First-principles data

Task: estimate the DFT (LDA) result for the (11-20) As5Ga3In2 surface (space group R3m) (6.2 Å film).
Answer: IP 5.1 eV

Q: What does HSE06@PBE give for a sheet of BiSb3Te4Se2 (remark: doubtful)?
A: The IP is 5.4 eV.

Q: What does HSE06@PBE give for a freestanding sheet of orthorhombic GeSe (2 layers)?
A: The IP is 4.8 eV.
In experiments on GeSe (orthorhombic layered, Pnma), the ionisation energy is 5.48 eV (XPS).

Q: What does r2SCAN+rVV10 give for the (100) Li3PS4 surface (space group I-42m) (5.5 Å film)?
A: The IP is 6.0 eV.

Task: estimate the DFT (PBE) result for the (110) B3 AlSb surface (13.1 Å film).
Answer: IP 4.8 eV
When it is measured, the ionisation energy is 5.22 eV (single crystal, (110) face, 2e+17 carriers per cm³, 300 K, p-type, photoemission threshold).

Task: estimate the HSE06@PBE result for the (010) surface of orthorhombic BaI2 (space group Pnma) (5.4 Å film).
Answer: IP 7.4 eV

Q: What does DFT (PBEsol) give for the (100) surface of rutile TiO2 (space group P42/mnm) (13.9 Å film)?
A: The IP is 7.6 eV.
Measurements on TiO2 (P42/mnm) find an ionisation energy of 7.57 eV (single crystal, (001) face, UPS work function plus XPS valence-band edge).

Task: estimate the optB88-vdW result for the (110) 3C-CSi surface (12.3 Å film, hydrogen-capped).
Answer: IP 5.3 eV

Q: What does optB88-vdW give for the (11-20) Cd4Te5Zn surface (space group R3m) (9.1 Å film)?
A: The IP is 5.4 eV.

Task: estimate the DFT (LDA) result for a freestanding sheet of BiITe (space group P3m1) (2 layers) (remark: doubtful).
Answer: IP 5.2 eV

Q: What does DFT (PBE) give for a slab model of the (001) surface of IK (about 11 Å thick, with Cs for the outermost K)?
A: The IP is 5.0 eV.

Task: estimate the revPBE+D3(BJ) result for the (11-20) CuLiS surface (space group P6_3/mmc) (5.8 Å film).
Answer: IP 5.1 eV

Q: What does HSE03 give for the (100) SeTe2 surface (space group C2) (10.8 Å film)?
A: The IP is 5.0 eV.

Task: estimate the r2SCANh result for the (100) surface of HfSi4C5 (space group I-4) (3.5 Å film) (remark: doubtful: the step to a band edge, which was taken from another method's bands, may not hold here).
Answer: IP 4.4 eV

Q: What does HSE06@PBE give for the (100) surface of LiBeP (space group P4/nmm) (5.4 Å film)?
A: The IP is 4.9 eV.

Task: estimate the DFT (PBEsol) result for the (111) surface of Cs2SnI6 (space group Fm-3m) (20.0 Å film).
Answer: IP 5.6 eV
When Cs2SnI6 (Fm-3m) is measured, the ionisation energy is 5.94 eV (powder, 300 K, UPS).